r2SCAN+rVV10 predicts that Ni4KSe4 (No. 65) (remark: the magnetic order is undecided) has a site magnetic moment (max.) of 0.91 Bohr magnetons, a net magnetization of 0.00 T, an abs(P(EF)) of 0.0 % and a FM stabilisation energy against the most favourable competing order of -2 meV per magnetic atom. r2SCAN+U predicts that K3Co4O8 (P4mm) has a site magnetic moment (max.) of 2.63 Bohr magnetons, a net magnetization of 0.01 T and an abs(P(EF)) of 31 %. r2SCAN+U predicts that MnLiK2F6 (No. 139) (remark: the magnetic order is undecided) has a site magnetic moment (max.) of 3.29 Bohr magnetons, a net magnetization of 0.37 T and a FM stabilisation energy against the most favourable competing order of 0.0 meV per magnetic atom. PBE gives YFeO4 (I41/amd) a site magnetic moment (max.) of 1.92 Bohr magnetons, a net magnetization of 0.00 T and a FM stabilisation energy against the most favourable competing order of -12 meV per magnetic atom. r2SCAN+rVV10 predicts that Mn2Li9P4Cl (No. 87) has a site magnetic moment (max.) of 3.98 Bohr magnetons, a net magnetization of 0.00 T and a FM stabilisation energy against the most favourable competing order of -272.8 meV per magnetic atom. r2SCAN+U gives Mn8NiCl18 (No. 164) a site magnetic moment (max.) of 4.49 Bohr magnetons, a net magnetization of 0.73 T and a FM stabilisation energy against the most favourable competing order of -15 meV per magnetic atom. r2SCAN gives SnMnOs2 (No. 225) a site magnetic moment (max.) of 3.47 Bohr magnetons, a net magnetization of 0.00 T, an abs(P(EF)) of 0.0 % and a FM stabilisation energy against the most favourable competing order of -61 meV per magnetic atom. Measurements on NiNaF3 (Pnma) find an ordered moment of 2.2 μB (perovskite, for Ni, neutron diffraction). Measurements on NiNaF3 (phase not stated) find a saturation moment per atom of 0.0118 μB (in a saturating field, 77 K, weak ferromagnetic moment of canted antiferromagnet). r2SCAN+rVV10 predicts that perovskite NiNaF3 has a site magnetic moment (max.) of 1.69 Bohr magnetons, a net magnetization of 0.00 T and a FM stabilisation energy against the most favourable competing order of -64 meV per magnetic atom. PBE gives AgMn4F12 (Im-3m) a site magnetic moment (max.) of 3.56 Bohr magnetons, a net magnetization of 0.80 T, an abs(P(EF)) of 100 % and a FM stabilisation energy against the most favourable competing order of 47.4 meV per magnetic atom. When K2V3O8 (P4bm) is measured, the ordered moment is 0.72 μB (single crystal, for V, 1.6 K, single-crystal neutron diffraction). r2SCAN gives K2V3O8 (P1) (remark: the magnetic order is undecided) a site magnetic moment (max.) of 0.63 Bohr magnetons, a net magnetization of 0.06 T and a FM stabilisation energy against the most favourable competing order of 0.0 meV per magnetic atom. r2SCAN+U predicts that Fe4Li2O7 (No. 2) has a site magnetic moment (max.) of 3.91 Bohr magnetons, a net magnetization of 0.00 T and a FM stabilisation energy against the most favourable competing order of -128 meV per magnetic atom. r2SCAN gives AuCu2KF8 (No. 12) a site magnetic moment (max.) of 0.75 Bohr magnetons, a net magnetization of 0.00 T and a FM stabilisation energy against the most favourable competing order of -38 meV per magnetic atom. r2SCAN+rVV10 predicts that Nb2VO6 (P42/mnm) has a site magnetic moment (max.) of 1.86 Bohr magnetons, a net magnetization of 0.00 T and a FM stabilisation energy against the most favourable competing order of -16 meV per magnetic atom. r2SCAN+U+rVV10 gives Mn2SrO4 (No. 2) a site magnetic moment (max.) of 3.26 Bohr magnetons, a net magnetization of 0.00 T and a FM stabilisation energy against the most favourable competing order of -53.8 meV per magnetic atom. r2SCAN+U+rVV10 predicts that CrNiKF6 (No. 10) (remark: the magnetic order is undecided) has a site magnetic moment (max.) of 2.39 Bohr magnetons, a net magnetization of 0.10 T and a FM stabilisation energy against the most favourable competing order of -2 meV per magnetic atom. r2SCAN+rVV10 gives MnFeO4H (No. 7) a site magnetic moment (max.) of 3.76 Bohr magnetons, a net magnetization of 0.00 T and a FM stabilisation energy against the most favourable competing order of -118.5 meV per magnetic atom.